Computed values

According to PET-OMat-S (machine-learned potential), Cd5OTe4 [I-4m2] (at 1.5 GPa) has a volume of 30 Å³ per atom.
According to r²SCAN+D3(BJ), C2H10N2O5 [P21212] (+1.6% biaxial strain in the (100) plane) has a volume of 8 Å³ per atom. In the lab, unstrained C2H10N2O5 (P21212) shows a volume of 8.27 Å³/atom (diffraction).
At the PET-OMAD-S+D3(BJ) (machine-learned potential) level, RbMg4As3 [P4/mmm] shows a volume of 24 Å³ per atom.
At the HSE06 level, Pd3Au2Ga2 [C2/m] shows a volume of 16 Å³ per atom.
According to PBEsol, Ag2Ga2STe3 [Pm] (P1 order with 50% unlike pairs) has a volume of 28 Å³ per atom.
At the PBEsol level, AuZn5 [Amm2] shows a volume of 14 Å³ per atom.
At the PET-OMAD-S (machine-learned potential) level, Si2GeSn [Pmm2] (+4.5% biaxial strain in the (001) plane) shows a volume of 25 Å³ per atom.
At the SevenNet-0 (machine-learned potential) level, CsScCuF6 [P312] shows a volume of 19 Å³ per atom.
At the PBEsol level, KLaCl4 [P4/mmm] shows a volume of 28 Å³ per atom.
According to PBEsol, TaMo2W3Al2 [C2] (-1.5% biaxial strain in the (001) plane) has a volume of 15 Å³ per atom.
At the PBEsol level, Sc3Hf2NbIr6 [Cmmm] shows a volume of 16 Å³ per atom.
According to rigid-ion Morse (force field), Sr3TiSnO7 [I4mm] has a volume of 14 Å³ per atom.